DFT results

Task: estimate the mBJ result for rhombohedral NaBiTi2O6 (bismuth sodium titanate) (R3, no. 146).
Answer: hole mass (harmonic mean over directions) 2.715 m_e

Task: estimate the DFT-LDA result for orthorhombic Al3 Co6 Ni2 Ta1 (Pmm2, no. 25) (remark: doubtful: it includes the strain energy of another functional's geometry).
Answer: formation energy -0.31 eV/atom

Q: What does GGA-PBEsol give for Th2SiGe (Pmc21)?
A: The density of states within about 0.4 eV of the Fermi level is 0.694 states/eV per atom.

Q: What does GGA-PBEsol give for substitutional As on the Si site (As_Si) (next to 2 Ni, 3 Si and 4 Ta) in monoclinic Ni1 Si4 Ta3 (Pm, no. 6) (dopant: As, 25%)?
A: The density of states within about 0.4 eV of the Fermi level is 0.471 states/eV per atom.

Q: What does DFT-LDA give for substitutional P on the Si site (P_Si) in cubic C1 Ge3 Si4 (P-43m, no. 215) (on 1 of 16 sublattice sites) (remark: doubtful: it includes the strain energy of another functional's geometry)?
A: The substitution energy is 0.31 eV.

Q: What does GGA-PBE give for rhombohedral Ga2 La1 O6 Y1 (R32, no. 155)?
A: The volume is 11.8 Å³/atom.

Q: What does SevenNet-l3i5 (machine-learned potential) give for trigonal Ga1 In2 Se1 Te2 (11-20) (P3m1, no. 156) (t_film = 6.3 Å)?
A: The surface energy is 0.19 J/m2.

Q: What does PET-OMAD-S (machine-learned potential) give for HfZr5N6 (C2/m)?
A: The formation energy is -1.97 eV/atom.

Task: estimate the r2SCAN+D3(BJ) result for a sheet of Sb2SSeTe (Pm) (2 layers) (remark: doubtful).
Answer: ionization energy 4.86 eV

Task: estimate the GGA-PBEsol result for a (001) film of SrH2 (strontium hydride) (thickness ≈ 14 Å).
Answer: theoretical smallest direct gap 3.004 eV

Q: What does RPBE give for substitutional vanadium on the Ge site (5-fold site) in monoclinic GeO2 (germania) (C2/m, no. 12) (on 1 of 12 sublattice sites)?
A: The net spin moment of the cell is 0.994 μB and the largest spin moment on one atom is 0.928 μB.

Q: What does DFT-LDA give for trigonal Ge6 Si1 Sn5 (P31m, no. 157)?
A: The energy of mixing from SiGe and SnGe in the P63mc structure is 8.21 meV/atom.

Task: estimate the DFT-LDA result for the (100) surface of SnGeO4 (Pmn21) (9.3 Å film).
Answer: electron affinity 6.40 eV

Q: What does PBE+D4 give for Ga2AsCl (Pmn21) (remark: doubtful: the cell's symmetry or starting geometry may have kept it from a lower structure)?
A: The formation energy is -0.44 eV/atom.

Task: estimate the PW91 result for monoclinic Co2 Li1 O2 S2 (Cm, no. 8).
Answer: density of states within about 0.4 eV of the Fermi level 0.602 states/eV per atom

Q: What does r²SCAN give for substitutional Ba on the Rb site (Ba_Rb) in B1 rubidium hydride (on 1 of 27 sublattice sites)?
A: The theoretical widest gap near the Fermi level is 3.166 eV and the theoretical gap between filled and empty levels is 0.000 eV.
In the lab, undoped RbH (Fm-3m) shows a band gap of 4.91 eV (powder, optical transmission).

Q: What does DFT-LDA give for a neutral Te vacancy in In2Ga2Se3Te (P3m1) (under -3% of biaxial strain in the (0001) plane (on the ordered crystal's own axes), 32-atom cell, from the pure elements) (remark: doubtful: it includes the strain energy of another functional's geometry)?
A: The formation energy is 0.66 eV.

Task: estimate the GGA-PBEsol result for tetragonal Au2 In1 Sb1 Sn2 (P-4m2, no. 115).
Answer: lattice constant a 4.703 Å and lattice constant c 6.688 Å

Q: What does PW91 give for substitutional P on the C site (P_C) in tetragonal SiC (silicon carbide) (I-4m2, no. 119) (1-in-16 doping, with +1% equibiaxial strain parallel to (001)) (remark: doubtful: it includes the strain energy of another functional's geometry)?
A: The substitution energy is 1.97 eV.

Task: estimate the GGA-PBE result for neutral antisite B on the As sublattice (B_As) (site 2 of 2) in rhombohedral As2 B5 N3 (R3m, no. 160) (pure-element reservoirs, 40-atom supercell) (remark: doubtful: it includes the strain energy of another functional's geometry).
Answer: formation energy -3.12 eV

Q: What does HSE06@PBE give for monoclinic Ga3 In1 N4 (010) (Cm, no. 8) (t_film = 8.3 Å)?
A: The theoretical smallest direct gap is 2.102 eV.
Measurements on In0.25Ga0.75N (alloy, wurtzite, P63mc) find a band gap of 2.71 eV (film, spectroscopic ellipsometry).

Task: estimate the GGA-PBE result for a (110) film of HgTe (about 12 Å thick, with Se for the outermost Te).
Answer: electron affinity 4.73 eV

Q: What does PBE+D3(BJ) give for monoclinic Ga2 In1 N3 (010) (Cm, no. 8) (t_film = 15.0 Å)?
A: The theoretical band gap is 0.77 eV.

Q: What does r2SCAN+D3(BJ) give for monoclinic Ga3 Se5 Te1 Tl3 (Cm, no. 8)?
A: The mean distance from Ga to its 4 nearest neighbours is 2.518 Å.

Q: What does GGA-PBE give for a neutral Cu interstitial defect (Cu_i) in orthorhombic SiO2 (silica) (Pna21, no. 33) (24-atom simulation cell)?
A: The largest shift of a host atom is 0.140 Å.

Task: estimate the GGA-PBE result for the (001) surface of KNaTe (Pnma) (18.7 Å film).
Answer: mean distance to the nearest neighbour 3.232 Å, distance between the film's outermost nuclei 17.39 Å and shortest distance between two atoms 3.016 Å

Q: What does GGA-PBE give for cubic Ti1 W3 (Fm-3m, no. 225) (remark: doubtful: it includes the strain energy of another functional's geometry)?
A: The energy of mixing from W and Ti in the Im-3m structure is -90.30 meV/atom.

Q: What does WC give for cubic Ba1 Na1 O6 Pb1 Re1 (F-43m, no. 216)?
A: The volume is 13.7 Å³/atom.

Q: What does r²SCAN give for substitutional Pd on the Ni site (Pd_Ni) in hexagonal La7 Ni3 (P63mc, no. 186) (dopant: Pd, 8.33%)?
A: The density of states within about 0.4 eV of the Fermi level is 1.030 states/eV per atom.

Task: estimate the optB88-vdW result for substitutional Ta on the Ti site (Ta_Ti) (site 2 of 2) in orthorhombic Si8 Ti3 V1 (C222, no. 21) (on 1 of 6 sublattice sites).
Answer: density of states within about 0.4 eV of the Fermi level 0.313 states/eV per atom

Task: estimate the DFT-LDA result for O substituting for N in TaMoN (P4/nmm) (1 in 8) (remark: doubtful: it includes the strain energy of another functional's geometry).
Answer: substitution energy -0.53 eV

Q: What does PBE+rVV10L give for a sheet of rhombohedral Mo1 Se1 Te1 (R3m, no. 160) (3L) (remark: doubtful)?
A: The electron affinity is 5.08 eV.